Computed values

At the GGA-PBE level, cubic Ca7YIr2 (Fd-3m, #227) shows a magnetic moment per atom of 0.00 Bohr magnetons per atom.
According to GGA-PBE, hexagonal LaB3O6 (P6_3, #173) (NM calculation) has a heat of formation of -2.61 eV per atom.
At the r2SCAN+U level, monoclinic CsCoO2 (C2/c, #15) shows a ρ_calc of 5.14 g/cc.
At the r2SCAN+rVV10 level, half-Heusler LiZnAs shows a heat of formation of -0.61 eV per atom.
At the HSE level, triclinic Li4TeO5 (P-1, #2) shows a magnetic moment per atom of 0.00 Bohr magnetons per atom.
At the r²SCAN level, Hf12Co2Be4Sn (Immm) (no spin) shows a volume of 18.2 Å^3/atom.
At the r²SCAN level, hexagonal UAl3C3 (P6_3/mmc, #194) shows a volume of 12.5 Å^3/atom.
According to r²SCAN, K2VF6 (I4/mmm) has a heat of formation of -3.21 eV per atom.
At the r²SCAN level, monoclinic CaB6O10 (Pm, #6) shows a heat of formation of -2.60 eV per atom.
At the HSE level, rhombohedral W3N5H3 (R3m, #160) shows a computed electronic band gap of 0.00 eV.
According to rev-vdW-DF2, MoN2Br2 (C2/m) has a heat of formation of -0.42 eV per atom.
Experimentally, ScP3O9 (I-43d) has a volume of 14.33 Å³/atom (diffraction). At the r2SCAN0 level, ScP3O9 (P-6c2) shows a volume of 15.0 Å^3/atom.
At the r²SCAN level, monoclinic CsCuF3 (C2/c, #15) shows a heat of formation of -2.33 eV per atom.
Measurements on LaFeO3 (Pnma) find a Curie-Weiss temperature of -2000 K (very approximate, Curie-Weiss law poorly obeyed). At the r2SCAN+U fit to orders level, orthorhombic LaFeO3 (transition: Néel) shows a Weiss constant from a fit to ordered spin states of -1021 K, a magnon band width W_mag (fit to spin configurations) of 91 meV and a magnon velocity from energy mapping of 31.2 km/s.
According to r²SCAN, tetragonal Zr2Pt2Sn (P4_2/mnm, #136) has a ρ_calc of 11.84 g/cc, a formation energy ΔEcp relative to the most competing phases of 111 meV per atom, a cohesive energy (E_coh) of 6.26 eV per atom and a density of states at the Fermi energy of 0.45 per eV per atom.
According to r²SCAN, Cs4Pb5 (I4) has a heat of formation of -0.34 eV per atom.